Calculated properties

When YAgGe$_2$S$_4$ in No. 10 is calculated with LDA, the V/N is 19.3 A^3/atom.
We ran r2SCAN on RuPdZn$_2$ in No. 225 and found that its V/N is 13.6 A^3/atom.
We ran PBEsol on BP in No. 166 and found that its V/N is 11.6 A^3/atom. In the lab, BP (F-43m) shows a volume of 11.77 Å³/atom (diffraction).
When Au$_6$Zn$_2$Cu in No. 2 is calculated with vdW-DF3-opt1, the V/N is 15.9 A^3/atom.
When Au2Cu2SnSb in R3m is calculated with r2SCAN+SOC, the V/N is 20.0 A^3/atom.
When rock-salt HfN in No. 225 is calculated with PET-OMat-S (machine-learned potential), the V/N is 11.6 A^3/atom. When it is measured, the volume is 11.53 Å³/atom (diffraction).
When Ni$_3$Ga$_2$Ge in No. 164 is calculated with r2SCAN, the V/N is 12.1 A^3/atom.
When CrB-type YGe is calculated with LDA, the V/N is 21.4 A^3/atom.
When NbWRuNi in No. 2 is calculated with SevenNet-l3i5 (machine-learned potential), the V/N is 14.7 A^3/atom.
We ran LDA on WRu$_3$Si$_4$ in No. 146 and found that its V/N is 13.1 A^3/atom.
When ordered Ba$_{0.5}$Sr$_{0.5}$Cl$_2$ in No. 166 is calculated with r2SCAN+D3(BJ)-ATM, the V/N is 30.3 A^3/atom.
When K2BeO2 in I4/mmm is calculated with BEEF-vdW, the V/N is 19.5 A^3/atom.
We ran HSE06+D3(BJ) on Ga4TeSeS2 in Cm (+2% biaxial strain in the (100) plane) and found that its V/N is 24.6 A^3/atom.
We ran PET-MAD-S 1.6 (machine-learned potential) on ordered Sn$_{0.5}$Ge$_{0.5}$ in No. 51 and found that its V/N is 29.1 A^3/atom.
We ran SevenNet-l3i5 (machine-learned potential) on Al$_7$P$_4$As$_3$ in No. 146 and found that its V/N is 21.8 A^3/atom.
When Cs$_2$NaInF$_6$ in No. 225 is calculated with revPBE0, the V/N is 19.0 A^3/atom. When it is measured, the volume is 17.65 Å³/atom (diffraction).
We ran r2SCAN on Au2GeSiS4 in Fmm2 and found that its V/N is 21.0 A^3/atom.
When Be2Si2P3Sb in C2 is calculated with HISS+SOC, the V/N is 18.1 A^3/atom.
We ran HISS on PdNiSn in P4/nmm and found that its V/N is 15.6 A^3/atom.
We ran r2SCAN on PbS$_2$ in No. 140 and found that its V/N is 23.8 A^3/atom.
When ReMoS$_3$Te in No. 156 (at 6 GPa) is calculated with r2SCAN+D3(BJ), the V/N is 17.6 A^3/atom.
When Ag$_5$Al in No. 189 is calculated with EAM (force field), the V/N is 17.1 A^3/atom.
When ordered SnS$_{0.25}$Se$_{0.75}$ in No. 47 is calculated with PET-MAD-S 1.6 (machine-learned potential), the V/N is 26.8 A^3/atom.
When Hf$_2$TiSe$_6$ in No. 148 is calculated with r2SCAN+D3(BJ), the V/N is 24.1 A^3/atom.